First-principles data

Calculations on Mg2Mn5STe6 (R3m) (on the lattice of Mg2Zn5STe6) with r2SCAN meta-GGA yield a maximum local spin moment of 4.561 μ_B.

With r2SCAN+rVV10, we obtain for HfIrCo4 (F-43m) a maximum local spin moment of 1.852 μ_B.

Calculations on Ba2Cu2CoO2Se2 (I4/mmm) with HSE06 hybrid DFT yield a maximum local spin moment of 2.685 μ_B.

Calculations on CuSnF6 (P-1) with r2SCAN meta-GGA yield a maximum local spin moment of 0.818 μ_B.

Calculations on YFeB2O6 (R-3) with HSE06 hybrid DFT (remark: not the ground state) yield a maximum local spin moment of 4.248 μ_B.

With HISS, we obtain for Mn4Pd3Cu (P4/mmm) (remark: not the ground state) a maximum local spin moment of 4.553 μ_B.

Calculations on ilmenite nickel(II) titanate (R-3) (-0.5% uniaxial strain along [0001]) with rVV10+U+SOC (remark: not the ground state) yield a maximum local spin moment of 1.765 μ_B and a magnitude of the largest atomic orbital magnetic moment of 0.144 μ_B. In the lab, unstrained NiTiO3 (R-3) shows an ordered moment of 2.3 μB (for Ni, neutron diffraction).

Calculations on Li3CeBi2 (P-3m1) (-0.75% biaxial strain in the (10-10) plane) with DFT-LDA yield a maximum local spin moment of 0.902 μ_B.

With DFT-LDA, we obtain for MnAl2Te4 (I-42m) (+1.12% shear strain between [001] and [110]) a maximum local spin moment of 4.038 μ_B.

Calculations on CaMgVI6 (P312) (+2% biaxial strain in the (0001) plane, other dimensions held) with r2SCAN+D3(BJ) yield a maximum local spin moment of 2.805 μ_B, an E_strained − E_unstrained of 4.929 meV atom⁻¹ and a mean in-plane stress (negative in compression) of 1.056 GPa.

With HSE06 hybrid DFT, we obtain for BaCoSO (P21/m) a maximum local spin moment of 2.471 μ_B. Experimentally, BaCoSO (orthorhombic, BaZnSO type, Cmcm) has an ordered moment of 3.017 μB (single crystal, for Co, 100 K, neutron Laue diffraction refinement).

Calculations on CaVZnF6 (P312) (+1.2% biaxial strain in the (0001) plane) with LDA+U yield a maximum local spin moment of 2.637 μ_B.

With r2SCAN+rVV10, we obtain for anhydrous copper nitroprusside (FeCuC5N6O) a maximum local spin moment of 0.731 μ_B.

Calculations on KLu2FeO6 (R-3) with HISS yield a maximum local spin moment of 2.885 μ_B.

Calculations on SrRuTeO6 (P312) (at 5 GPa) with optB88-vdW yield a maximum local spin moment of 1.457 μ_B.

With B1WC, we obtain for perovskite gadolinium scandate (+3% uniaxial strain along [100]) a maximum local spin moment of 6.834 μ_B.

With PBEsol+SOC, we obtain for VO2At (Cmcm) a maximum local spin moment of 1.005 μ_B and a magnitude of the largest atomic orbital magnetic moment of 0.024 μ_B.

Calculations on manganese(II) oxide (Cmc21) (-2% biaxial strain in the (001) plane) with LDA+U yield a maximum local spin moment of 4.438 μ_B, an E_strained − E_unstrained of 4.355 meV atom⁻¹ and a mean in-plane stress (negative in compression) of -2.661 GPa. In experiments on unstrained MnO (Fm-3m), the ordered moment is 4.58 μB (for Mn).

With TASK, we obtain for copper niobate (P-1) (remark: not the ground state) a maximum local spin moment of 0.681 μ_B.

Calculations on NaGdSe2 (R-3m) with BLYP+U yield a maximum local spin moment of 6.870 μ_B.

With r2SCAN+rVV10, we obtain for HgMn4S2Te3 (R3m) (remark: not the ground state) a maximum local spin moment of 4.590 μ_B.

Calculations on nickel orthosilicate (Fd-3m) (+1.5% biaxial strain in the (111) plane) with TASK yield a maximum local spin moment of 1.689 μ_B. As measured, unstrained Ni2SiO4 (Pnma) has an ordered moment of 2.03 μB (for Ni, 2 K, neutron powder diffraction).

Calculations on Ba2Mn3As2O2 (I-4m2) with HISS yield a maximum local spin moment of 4.501 μ_B.

With rMS-RPBEl, we obtain for GeCu2O4 (Fddd) (+2% biaxial strain in the (110) plane) a maximum local spin moment of 0.651 μ_B. When GeCu2O4 (I41/amd) is measured, the ordered moment is 0.89 μB (for Cu, roughly, at 2 K, by neutron diffraction, on a powder).